Computed values

[DFT (PBEsol)] Ag1 Ga1 Te2 (I-42d): bulk modulus B = 49 GPa [lab value: bulk modulus 41.21 GPa (powder)]
[derived from DFT (r²SCAN)] chalcopyrite ZnGeP2 (I-42d): energy gap Eg of the r²SCAN calculation used as input to G₀W₀ = 1.43 eV
[derived from the RPA on formation and cohesion (on r²SCAN's orbitals)] Zn1 Zr3 (Pm-3m): compound E_f per Zn atom (RPA) = -0.42 eV
[hybrid DFT (HSE06)] SrCu3Mn4O12 (Im-3) (remark: the magnetic order is undecided): largest atomic magnetic moment = 2.60 Bohr magnetons, volume magnetization μ0M = 0.56 T, ferromagnetic stabilization energy relative to the lowest competing magnetic order = -65 meV per magnetic atom
[DFT (r2SCAN)] Si1 Th1 (Pnma): net spin moment = 0.0 μB per atom
[DFT (PBEsol)] S1 Ti3 (Cmcm), compare: mixture: volume V from the PBE functional revised for solids (PBEsol) = 14.55 Å^3/atom, E_f (PBEsol) = -0.938 eV atom⁻¹
[hybrid DFT (HSE06)] Cs3 Na1 Pb4 (Cmcm): computed energy gap = 0.9 eV
[r²SCAN+DMFT at 600 K with a fixed double counting, paramagnetic] HfTiC2 (R-3m): DMFT spectral gap in the paramagnetic state = 0.0 eV, m*/m_DFT from DMFT = 1.02, max. local √⟨m_z²⟩ (DMFT) = 1.46 Bohr magnetons, maximum single-axis long-lived local moment of the paramagnetic phase from DMFT = 0.00 Bohr magnetons
[DFT (r2SCAN)] Ca1 Li1 O4 P1 (P6_1): bulk modulus B = 78 GPa
[r²SCAN+DMFT at 600 K with a fixed double counting] Bi2 Co1 Ho6 (P-62m) (remark: 4f levels left out): magnetic-ion share of the DMFT DOS at the gap edge where that share is smaller (0 if gapless or if a wide band sets the gap) = 0.00 %
[r²SCAN+U] F6 Mg2 Mn1(11-20) (P-31m): surface energy = 0.8 J/m²
[DFT (r2SCAN)] Au7 Cs1 K2 (Amm2): shear modulus = 17 GPa, Young modulus = 46 GPa
[DFT (PBEsol)] Th3B2C3 (P2/m), (11-1) surface: electron work function = 2.8 eV
[DFT (r2SCAN)] C1 Nb2(211) (Pnma): electron work function = 4.3 eV
[DFT (r2SCAN)] La1 Mn2 Si2 (I4/mmm): crystal density = 5.48 g/cm^3, E_hull (compound itself excluded from the hull) = -79 meV per atom, cohesive energy Ec = 4.58 eV atom⁻¹, density of states at the Fermi level = 0.58 per eV per atom
[r²SCAN+U] Mg1 O2 V1(10-14) (R-3m): IP = 2.2 eV
[the RPA on the bulk modulus (on r²SCAN's orbitals)] B6 Mo2 V3 (Cmmm): bulk modulus in the random-phase approximation = 291 GPa
[DFT (r2SCAN)] Mn2Al (I4/mmm): shear modulus = 76 GPa, Young modulus = 177 GPa
[DFT (r2SCAN)] Rh5 Si1 V2(201) (Pbam): electron work function = 4.9 eV
[diffusion Monte Carlo on cohesion (with LDA's fixed nodes, against r²SCAN+rVV10)] lacroixite (NaAl(PO4)F): diffusion Monte Carlo correction to the cohesive energy = -0.08 eV atom⁻¹
[derived from the RPA on formation and cohesion (on r²SCAN's orbitals)] Zn5TeS4 (I-4m2): heat released on formation per unit weight in the random phase approximation = 1.506 kJ/g
[r²SCAN0] alpha-cristobalite SiO2 (P4_12_12): E_form = -3.1 eV atom⁻¹ [lab value: formation enthalpy -909.5 kJ/mol, or -3.142 eV/atom (α-cristobalite, 298 K)]
[r²SCAN+rVV10] As1 Cu1 Ga2 Te2 (I-4m2): shear modulus = 33 GPa, Young modulus = 84 GPa
[DFT (r2SCAN)] Al1 Si2 Th1(10-11) (P-3m1): surface energy = 0.9 J/m²